As measured, PdTe2 (P-3m1) has a = 4.036, c = 5.128 Å (CdI2 type) and a density of 8.3 g/cm³ (Cd(OH)2 (C6) type, single crystal, X-ray density). PBEsol predicts that PdTe2 (P-3m1, trigonal) has a lattice constant a of 4.039 Å, a unit-cell parameter c of 5.074 Å, a crystal density of 8.377 g/cc and a nearest-neighbor distance averaged over all atoms of 2.697 Å.
PBE gives PtNiAl2 (Pmn2_1, orthorhombic) ((100)-plane biaxial strain: +0.5%) a lattice constant a of 4.124 Å, a unit-cell parameter b of 5.244 Å, a unit-cell parameter c of 5.231 Å, a crystal density of 9.034 g/cc, a nearest-neighbor distance averaged over all atoms of 2.511 Å and a distance from platinum to the closest atom in its first coordination shell of 2.546 Å.
PBE predicts that TiPdSi2 (P2_1/m, monoclinic) has a lattice constant a of 4.914 Å, a unit-cell parameter b of 3.544 Å, a unit-cell parameter c of 6.981 Å, a crystal density of 5.761 g/cc, a nearest-neighbor distance averaged over all atoms of 2.439 Å and a β angle of the conventional unit cell of 93.69 degrees.
PBE gives HfV2O6 (C222, orthorhombic) ((100)-plane biaxial strain: -1%) a lattice constant a of 5.726 Å, a unit-cell parameter b of 10.18 Å, a unit-cell parameter c of 6.347 Å, a crystal density of 3.377 g/cc, a nearest-neighbor distance averaged over all atoms of 1.798 Å and a distance from oxygen to the closest atom in its first coordination shell of 1.777 Å.
rev-vdW-DF2 gives a sheet of SnGeSeTe (+0.8% uniaxial strain along a shortest lattice vector) a lattice constant a of 4.248 Å, a unit-cell parameter b of 4.533 Å, a nearest-neighbor distance averaged over all atoms of 2.729 Å, a thickness d from the bottommost to the topmost atom of 8.680 Å, a distance from tin to the closest atom in its first coordination shell of 2.729 Å and a longest Sn–neighbour distance in the first coordination sphere of 3.224 Å.
PBEsol gives ZrSi2O6 (C222, orthorhombic) (ε_[010] = -2%, uniaxial) a lattice constant a of 5.201 Å, a unit-cell parameter b of 9.721 Å, a unit-cell parameter c of 6.079 Å, a crystal density of 2.630 g/cc, a nearest-neighbor distance averaged over all atoms of 1.658 Å and a distance from zirconium to the closest atom in its first coordination shell of 1.945 Å.
PBEsol gives Sc2In2AlN5 (R3m) a lattice constant a of 3.163 Å, a unit-cell parameter c of 38.67 Å, a crystal density of 6.192 g/cc and a nearest-neighbor distance averaged over all atoms of 2.214 Å.
Experimentally, LiInO2 (I41/amd) at ambient pressure has a = 4.312, c = 9.342 Å (single crystal, diffraction). PBEsol predicts that tetragonal LiInO2 (at a pressure of 20 GPa) has a lattice constant a of 4.225 Å, a unit-cell parameter c of 8.457 Å, a crystal density of 6.764 g/cc, a nearest-neighbor distance averaged over all atoms of 2.098 Å, a distance from indium to the closest atom in its first coordination shell of 2.113 Å and a longest In–neighbour distance in the first coordination sphere of 2.136 Å.
r2SCAN gives Hf2ZrMoN4 (P4mm, tetragonal) (at a pressure of 6 GPa) a lattice constant a of 3.156 Å, a unit-cell parameter c of 8.955 Å, a crystal density of 11.17 g/cc, a nearest-neighbor distance averaged over all atoms of 2.163 Å, a distance from nitrogen to the closest atom in its first coordination shell of 2.075 Å and a longest N–neighbour distance in the first coordination sphere of 2.412 Å.
PBEsol predicts that ordered Hf0.75Ti0.25B (Cmmm, orthorhombic) (at a pressure of 3 GPa) has a lattice constant a of 6.641 Å, a unit-cell parameter b of 9.404 Å, a unit-cell parameter c of 3.334 Å, a crystal density of 9.993 g/cc, a nearest-neighbor distance averaged over all atoms of 2.319 Å and a distance from hafnium to the closest atom in its first coordination shell of 2.353 Å.
PBE gives Ba2ZrTiO6 (P4/mmm) (+1% biaxial strain in the (110) plane) a lattice constant a of 4.161 Å, a unit-cell parameter c of 8.317 Å, a crystal density of 5.878 g/cc, a nearest-neighbor distance averaged over all atoms of 2.210 Å, a distance from zirconium to the closest atom in its first coordination shell of 2.081 Å and a longest Zr–neighbour distance in the first coordination sphere of 2.178 Å.
PBE+U gives CrS2O6 (P21/c) a lattice constant a of 5.110 Å, a unit-cell parameter b of 6.904 Å, a unit-cell parameter c of 9.051 Å and a β angle of the conventional unit cell of 124.3 degrees.
rVV10 gives Ge2C3 (R-3m, rhombohedral) (at a pressure of 4.5 GPa) a lattice constant a of 2.874 Å, a unit-cell parameter c of 46.62 Å, a crystal density of 5.415 g/cc, a nearest-neighbor distance averaged over all atoms of 1.781 Å, a distance from germanium to the closest atom in its first coordination shell of 1.919 Å and a longest Ge–neighbour distance in the first coordination sphere of 2.528 Å.
PBEsol gives IrPd2NiGe2 (P-4m2) a lattice constant a of 3.673 Å, a unit-cell parameter c of 6.356 Å, a crystal density of 11.80 g/cc, a nearest-neighbor distance averaged over all atoms of 2.423 Å, a distance from germanium to the closest atom in its first coordination shell of 2.420 Å and a longest Ge–neighbour distance in the first coordination sphere of 2.706 Å.
When CdIn2Te4 (defect chalcopyrite, I-4) is measured, the density is 5.9 g/cm³. r2SCAN predicts that CdIn2Te4 (C2, monoclinic) has a lattice constant a of 9.006 Å, a unit-cell parameter b of 12.56 Å, a unit-cell parameter c of 6.368 Å, a crystal density of 5.557 g/cc and a nearest-neighbor distance averaged over all atoms of 2.822 Å.
PBE predicts that ordered NbAs0.5P0.5 (Imm2, orthorhombic) ((001)-plane biaxial strain: +1%) has a lattice constant a of 3.418 Å, a unit-cell parameter b of 3.463 Å, a unit-cell parameter c of 11.48 Å, a crystal density of 7.128 g/cc, a nearest-neighbor distance averaged over all atoms of 2.575 Å and a distance from arsenic to the closest atom in its first coordination shell of 2.626 Å.
Experiment gives NiSi2 (Fm-3m) at ambient pressure a density of 4.93 g/cm³. Experiment gives NiSi2 (cubic, Fm-3m) at ambient pressure a = 5.406 Å. PBE gives CaF2-type NiSi2 (at a pressure of 4 GPa) a lattice constant a of 5.397 Å, a crystal density of 4.853 g/cc, a nearest-neighbor distance averaged over all atoms of 2.337 Å, a distance from nickel to the closest atom in its first coordination shell of 2.337 Å, a longest Ni–neighbour distance in the first coordination sphere of 2.337 Å and a change in cell volume of -2.512 %.
r2SCAN gives Be3InPAs2 (P-6m2, hexagonal) a lattice constant a of 3.659 Å, a unit-cell parameter c of 10.31 Å, a crystal density of 4.481 g/cc and a nearest-neighbor distance averaged over all atoms of 2.302 Å.
PBE predicts that Sc2InN3 (P-3m1, trigonal) has a lattice constant a of 3.255 Å, a unit-cell parameter c of 7.870 Å, a crystal density of 5.675 g/cc, a nearest-neighbor distance averaged over all atoms of 2.273 Å, a distance from nitrogen to the closest atom in its first coordination shell of 2.255 Å and a longest N–neighbour distance in the first coordination sphere of 2.336 Å.
r2SCAN predicts that Ga3PAs2 (Cc) (+2.25% biaxial strain in the (010) plane) has a lattice constant a of 7.002 Å, a unit-cell parameter b of 11.74 Å, a unit-cell parameter c of 7.000 Å, a crystal density of 4.773 g/cc, a nearest-neighbor distance averaged over all atoms of 2.414 Å and a distance from phosphorus to the closest atom in its first coordination shell of 2.383 Å.
PBEsol predicts that SnGe (P-3m1) has a lattice constant a of 4.284 Å, a unit-cell parameter c of 7.204 Å, a crystal density of 5.550 g/cc, a nearest-neighbor distance averaged over all atoms of 2.612 Å and a shortest Sn–X distance (X any atom) of 2.651 Å.
r2SCAN gives ordered Ga0.5Al0.5P0.5As0.5 (R3m, rhombohedral) a lattice constant a of 3.937 Å, a unit-cell parameter c of 19.29 Å, a crystal density of 3.899 g/cc and a nearest-neighbor distance averaged over all atoms of 2.389 Å.
PBEsol gives Ag6ZnSn (Pmm2) (-1.2% biaxial strain in the (100) plane) a lattice constant a of 4.723 Å, a unit-cell parameter b of 5.758 Å, a unit-cell parameter c of 4.951 Å, a crystal density of 10.25 g/cc, a nearest-neighbor distance averaged over all atoms of 2.816 Å and a distance from silver to the closest atom in its first coordination shell of 2.793 Å.
PBE+U gives Cr4B6O15 (P1, triclinic) a lattice constant a of 6.703 Å, a unit-cell parameter b of 7.298 Å and a unit-cell parameter c of 7.298 Å.
r2SCAN gives a free-standing 2D crystal of TaMoSeTe3 (+0.5% in-plane uniaxial strain perpendicular to the shortest lattice vector) a lattice constant a of 3.578 Å, a unit-cell parameter b of 6.228 Å, a nearest-neighbor distance averaged over all atoms of 2.661 Å, a thickness d from the bottommost to the topmost atom of 3.689 Å, a distance from tantalum to the closest atom in its first coordination shell of 2.539 Å and a longest Ta–neighbour distance in the first coordination sphere of 2.794 Å.
PBE+U predicts that RbMnO2 (P1) has a lattice constant a of 6.635 Å, a unit-cell parameter b of 7.948 Å and a unit-cell parameter c of 8.640 Å.
r2SCAN predicts that ordered Ta0.2Nb0.8N (C2/m, monoclinic) (at a pressure of 5 GPa) has a lattice constant a of 10.36 Å, a unit-cell parameter b of 3.051 Å, a unit-cell parameter c of 7.717 Å, a crystal density of 9.695 g/cc, a nearest-neighbor distance averaged over all atoms of 2.155 Å and a distance from niobium to the closest atom in its first coordination shell of 2.167 Å.
PBE gives ordered Ge0.5Si0.5O2 (C2, monoclinic) (at a pressure of 6 GPa) a lattice constant a of 4.610 Å, a unit-cell parameter b of 8.754 Å, a unit-cell parameter c of 7.997 Å, a crystal density of 3.390 g/cc, a nearest-neighbor distance averaged over all atoms of 1.649 Å and a distance from silicon to the closest atom in its first coordination shell of 1.607 Å.
PBE predicts that Na3ScI6 (Fm-3m, cubic) (at a pressure of 4.5 GPa) has a lattice constant a of 11.18 Å, a crystal density of 4.163 g/cc, a nearest-neighbor distance averaged over all atoms of 3.007 Å, a distance from sodium to the closest atom in its first coordination shell of 2.827 Å, a longest Na–neighbour distance in the first coordination sphere of 3.952 Å and a change in cell volume of -17.85 %.
PBE gives ordered Hf1.5Zr0.5CN (C2/m, monoclinic) ((001)-plane biaxial strain: +2.4%) a lattice constant a of 11.07 Å, a unit-cell parameter b of 3.339 Å, a unit-cell parameter c of 5.584 Å, a crystal density of 11.10 g/cc, a nearest-neighbor distance averaged over all atoms of 2.287 Å and a distance from zirconium to the closest atom in its first coordination shell of 2.316 Å.
Measurements on YVO4 (I41/a) find a = 5.032, c = 11.233 Å (powder, synchrotron X-ray diffraction). Measurements on YVO4 (I41/amd) find a density of 4.23 g/cm³ (single crystal, 300 K). PBEsol predicts that scheelite-type YVO4 (I41/a) has a lattice constant a of 5.009 Å, a unit-cell parameter c of 11.13 Å, a crystal density of 4.850 g/cc and a nearest-neighbor distance averaged over all atoms of 1.828 Å.
PBE+D3(BJ) predicts that ordered Hf0.5Zr0.5S2 (P-3m1, trigonal) (at a pressure of 1 GPa) has a lattice constant a of 3.600 Å, a unit-cell parameter c of 11.28 Å, a crystal density of 5.221 g/cc, a nearest-neighbor distance averaged over all atoms of 2.540 Å, a distance from sulfur to the closest atom in its first coordination shell of 2.533 Å and a longest S–neighbour distance in the first coordination sphere of 2.547 Å.